DFT results

Formula  Symmetry  Case  Method  Remark  Result  observed
rhombohedral La2Y3  R-3m, no. 166  (11-20) slab, t_film = 3.6 Å  DFT (r2SCAN)  doubtful: the cells may differ in a second way, such as a distortion that only some of them made, so their differences needn't come from the stated change  mean distance to the nearest neighbour 3.476 Å; distance between the film's outermost nuclei 2.133 Å; shortest distance between two atoms 3.365 Å  -
orthorhombic dilithium oxide  Pnma, no. 62  Au_Li (4-fold site), 1 in every 32 substituted  hybrid DFT (HSE06)  -  computed widest gap near the Fermi level 5.874 eV; computed gap between filled and empty levels 5.874 eV  undoped Li2O (Fm-3m): optical gap 6.6 eV (optical absorption)
rhombohedral Pd3AuBi2Sb6  R-3, no. 148  Pb_Bi, 1 in every 8 substituted  rev-vdW-DF2  -  density of states within about 0.4 eV of the Fermi level 0.432 states/eV per atom  -
Pt2PdF9  P321  neutral F vacancy (next to 2 Pt), 36-atom cell, from the pure elements  SevenNet-l3i5 (machine-learned potential)  -  defect formation energy 2.67 eV  -
monoclinic Zr3NbFe4P4  Pm, no. 6  -  DFT (r2SCAN)  -  energy of formation -0.92 eV per atom  -
cubic Li3BaTa4O12  Im-3, no. 204  neutral V_O, relative to the pure elements, supercell of 40 atoms  TM  doubtful: it includes the strain energy of another functional's geometry  defect formation energy 6.62 eV  -
Cr2Al  P-3m1  -  WC  -  density of states within about 0.2 eV of the Fermi level 0.644 states/eV per atom; mean Fermi velocity 3.830 10⁵ m/s  -
tetragonal Sr2RuRhGe2  P-4m2, no. 115  neutral V_Ru, relative to the pure elements, supercell of 24 atoms  hybrid DFT (HSE06)  doubtful: it includes the strain energy of another functional's geometry  defect formation energy 1.49 eV  -
monoclinic Sr2ZnNAs  P21/m, no. 11  (100) slab, t_film = 19.5 Å  hybrid DFT (HSE06)  -  surface energy 0.59 J/m²  -
tetragonal Hf2Ta3Nb2C7  I4mm, no. 107  -  DFT-PBEsol  -  density of states within about 0.4 eV of the Fermi level 0.301 states/eV per atom  -
Nb2Mo2O11  R-3m  W substituting for Mo, 1 in 4  r2SCAN+D3(BJ)  doubtful  substitution energy -0.65 eV  -
orthorhombic GeSi6C  Pmm2, no. 25  neutral V_Si (site 4 of 6), relative to the pure elements, supercell of 32 atoms  DFT (LDA)  doubtful: it includes the strain energy of another functional's geometry  defect formation energy 2.79 eV  -
rhombohedral Co3Zn2Ge2  R-3m, no. 166  (0001) slab, t_film = 19.3 Å  MACE-MPA-0 (machine-learned potential)  -  surface energy 1.36 J/m²  -
orthorhombic CuTiGe  Pnma, no. 62  (010) slab, t_film = 9.5 Å  vdW-DF3-opt2  -  work function 4.63 eV  -
tetragonal VMnAl2  P4/mmm, no. 123  Ni_Mn, 1 in every 8 substituted  DFT (r2SCAN)  doubtful: it includes the strain energy of another functional's geometry  substitution energy -0.12 eV  -
TlMnSbI6  P312  (11-20) surface, 11.3 Å film  PBEsol+DMFT  -  largest lasting moment of a d shell in the paramagnet 4.868 μB; largest instantaneous moment of a d shell 4.881 μB  -